Task: estimate the PET-OMAD-S (machine-learned potential) result for MgZrPd<sub>2</sub> [P4/mmm].
Answer: compression modulus 88 GPa

Q: What does HSE give for a neutral Au vacancy (site 2 of 7) in PdAu14In [Amm2] (32-atom cell)?
A: The electronic density of states near the Fermi level (within about 0.4 eV) is 0.221 states/eV per atom.

Q: What does HSE give for CsVI<sub>3</sub> [P6<sub>3</sub>/mmc] (remark: not the ground state)?
A: The cell volume per atom is 41.5 Å^3/atom.
When it is measured, the volume is 38.72 Å³/atom (diffraction).

Task: estimate the rev-vdW-DF2 result for a substitutional niobium impurity at the aluminum site (site 3 of 3) in Al<sub>4</sub>CO<sub>4</sub> (aluminum tetraoxycarbide) [Cmc2<sub>1</sub>] (x_Nb = 12.5%) (remark: doubtful: differences from other cells or methods may come from unequal k-meshes, smearings or other settings).
Answer: largest local magnetic moment (spin contribution) 1.205 μ_B